Computed values

Task: estimate the DFT-PBEsol result for Ba2ZrTiO6 (P4/mmm) (+3% biaxial strain in the (001) plane, other dimensions held).
Answer: calculated direct gap E$_{g}$,dir 1.901 eV

Task: estimate the PBE0@PBE result for SnTeO4 (Cmmm) (at 5 GPa).
Answer: calculated direct gap E$_{g}$,dir 3.528 eV

Q: What does GW (G0W0@PBE) give for InAl$_{2}$Sb$_{3}$ (No. 156)?
A: The calculated direct gap E$_{g}$,dir is 1.073 eV.

Task: estimate the MACE-MPA-0 (machine-learned potential) result for Sr$_{2}$PdO$_{3}$ (No. 71) (remark: without LO-TO splitting).
Answer: top zone-centre optical mode 522 cm^-1

Q: What does DFT-PBEsol give for Pb$_{2}$Zr$_{7}$O$_{16}$ (No. 148)?
A: The cell volume per atom is 13 Å³/atom.

Task: estimate the DFT-PBEsol result for B2 CsCl (remark: without LO-TO splitting).
Answer: top zone-centre optical mode 93 cm^-1
As measured, CsCl (Pm-3m) has a highest zone-centre phonon of 101 cm⁻¹ (film, far-infrared transmission).

Q: What does PET-OMat-S (machine-learned potential) give for CoNiGeSi (P4mm) (+1.5% biaxial strain in the (100) plane)?
A: The cell volume per atom is 12 Å³/atom.

Q: What does MACE-MPA-0 (machine-learned potential) give for Zr$_{5}$C$_{2}$P$_{3}$ (No. 166)?
A: The enthalpy of formation is -1.1 eV atom⁻¹.

Task: estimate the DFT (LDA) result for WNbS2Se2 (P3m1).
Answer: density of states within about 0.2 eV of the Fermi energy 0.490 states/eV per atom

Q: What does DFT (LDA) give for NaFeN (No. 186) (+1% biaxial strain in (10$\bar{1}$0), no Poisson relaxation)?
A: The calculated direct gap E$_{g}$,dir is 0.633 eV.

Task: estimate the LAK result for H$_{12}$CrN$_{4}$Cl$_{2}$I (No. 12) (remark: doubtful: it includes the strain energy of another functional's geometry).
Answer: enthalpy of formation -0.7 eV atom⁻¹

Task: estimate the DFT-PBEsol result for CoB (Pnma) (remark: doubtful).
Answer: density of states within about 0.2 eV of the Fermi energy 0.173 states/eV per atom

Task: estimate the DFT-r2SCAN result for Li$_{2}$PtSb (No. 216).
Answer: enthalpy of formation -0.7 eV atom⁻¹

Task: estimate the DFT-PBE result for Sr$_{2}$TiPbO$_{6}$ (No. 123).
Answer: lowest Γ-point phonon frequency excluding acoustic modes (imaginary reported as negative) -259.9 cm^-1

Q: What does DFT-r2SCAN give for Sc$_{2}$TaVO$_{8}$ (No. 82) (-2% biaxial strain parallel to (001))?
A: The effective mass of electrons is 3.38 m0.

Task: estimate the DFT-PBEsol result for fluorite-type ScH2 (Fm-3m) (+2% biaxial strain in the (001) plane).
Answer: lowest Γ-point phonon frequency excluding acoustic modes (imaginary reported as negative) 987.6 cm^-1